Calculated properties

When RuCoNi2Si8 [P4mm] (-1% biaxial strain in the (001) plane) is calculated with PET-OMat-S (machine-learned potential), the volume is 13.6 Å³/atom.
We ran GFN1-xTB (tight binding) on ordered In0.25Ga0.5Al0.25As [#115] and found that its minimum optical phonon frequency ω_min at the Γ point (imaginary modes negative) is 31.51 1/cm.
We ran GGA-PBEsol on ScZnInO4 [#160] ((0001) plane strained biaxially by +3%) and found that its static dielectric constant κ is 14.7.
When ordered Cd0.4Zn0.6S [#160] ((11-20)-plane biaxial strain: -3%, cell clamped out of plane) is calculated with mBJ, the effective mass of electrons is 0.27 m0.
When GeBi2STe3 [#160] is calculated with HSE (remark: doubtful: the step to a band edge, which was taken from another method's bands, may not hold here), the calculated E_gap is 0.00 eV.
We ran GGA-PBEsol on LiAgFeTe2 [#12] (remark: not the ground state) and found that its net spin moment is 0.63 μB per atom.
When SiSe2 [#72] ((100) plane strained biaxially by +0.75%) is calculated with PBE+D3(BJ), the strain energy per atom is 0.454 meV per atom and the average in-plane stress (tensile positive) is 0.422 GPa.
We ran CHGNet 0.3.0 (machine-learned potential) on L10 AuCu [P4/mmm] and found that its modulus of rigidity (Hill average) is 16.13 GPa, its Hill Young's modulus EH is 46.55 GPa, its elastic modulus C11 is 164.4 GPa, its elastic modulus C12 is 121.6 GPa, its elastic modulus C13 is 130.0 GPa and its elastic modulus C33 is 137.1 GPa. Experimentally, AuCu (fcc, Fm-3m) has a Young's modulus of 102.97 GPa (polycrystal).
We ran GFN1-xTB (tight binding) on SnSi5C6 [C2] (at 5 GPa) and found that its volume is 11.3 Å³/atom.
When AgCu4As3S4 [#6] ((001) plane strained biaxially by +0.75%) is calculated with GGA-PBE, the volume is 20.4 Å³/atom.
When omeiite (OsAs2) [Pnnm] (+1.5% biaxial strain in the (010) plane) is calculated with GGA-PBEsol, the minimum optical phonon frequency ω_min at the Γ point (imaginary modes negative) is 128.1 1/cm.
When ordered ZnIn0.5Al1.5O4 [#166] (in the unit cell of Zn2GaAl3O8) is calculated with GGA-PBE, the calculated minimum direct band gap is 3.417 eV.
We ran GGA-PBE on PbTiO3 [#38] and found that its mass per unit volume is 7.719 g cm⁻³, its nearest-neighbor distance averaged over all atoms is 1.986 Å, its unit-cell parameter a is 3.913 Å, its b is 5.694 Å, its c is 5.852 Å and its mean first-shell distance at the O site is 1.911 Å. As measured, PbTiO3 (tetragonal, P4mm) has a density of 7.94 g/cm³ (calculated from crystal structure).
When KScCuO3 [#44] is calculated with GGA-PBEsol, the enthalpy of formation is -1.82 eV/atom.
When Sr2HfSnO6 [Fm-3m] (at 6 GPa) is calculated with GGA-PBE (remark: without LO-TO splitting), the highest Γ-point phonon frequency is 855 1/cm.
When a free-standing 2D crystal of GeMoTe3 is calculated with GGA-PBEsol (remark: doubtful), the maximum site-projected spin moment is 0.000 Bohr magnetons, the density of states within about 0.2 eV of the Fermi energy is 0.546 states/eV per atom and the spin polarisation in the vicinity of the Fermi level is 67.32 %.
We ran MACE-MPA-0 (machine-learned potential) on α-Sn and found that its modulus of rigidity (Hill average) is 10.71 GPa, its Hill Young's modulus EH is 29.25 GPa, its elastic modulus C11 is 48.08 GPa, its elastic modulus C12 is 30.23 GPa, its elastic modulus C44 is 12.10 GPa and its ν_VRH is 0.365. Experiment gives it a C11 of 70 GPa (inelastic neutron scattering data), a C12 of 29.3 GPa (gray tin, 300 K) and a C44 of 36.2 GPa (gray tin, 300 K). Experiment gives Sn (tetragonal (white tin), I41/amd) a Young's modulus of 53 GPa. Experiment gives Sn (tetragonal, I41/amd) a Poisson's ratio of 0.33 (298 K). Experiment gives Sn (β, I41/amd) a shear modulus of 18.4 GPa (293 K).
When RuV3O8 [#65] (-1% [001] uniaxial strain) is calculated with GGA-PBE (remark: doubtful), the net spin moment is 0.06 μB per atom.
We ran GGA-PBEsol on ordered PdGe0.5Si0.5 [#26] (shear strain of +1.5% between the [001] and [010] directions) and found that its density of states within about 0.2 eV of the Fermi energy is 0.255 states/eV per atom.
When M'-type YTaO4 ((010)-plane biaxial strain: +2%, cell clamped out of plane) is calculated with DFT-LDA (remark: doubtful), the harmonic mean of the directional hole effective masses is 2.181 m0.
We ran r²SCAN on PbSnSSe [#160] (P = 3 GPa) and found that its volume is 25.5 Å³/atom.
When Fe3Co4Ni5 [P2/m] is calculated with GGA-PBEsol, the enthalpy of formation is -0.04 eV/atom.
We ran revPBE on CsCl-type VFe ((001) plane strained biaxially by -0.5%) and found that its net spin moment is 0.40 μB per atom. As measured, unstrained VFe (Pm-3m) has a net moment of 0.41 μB/atom (roughly).
When ordered Mg0.125Cd0.5Zn0.375O [#6] is calculated with r²SCAN, the volume is 14.0 Å³/atom.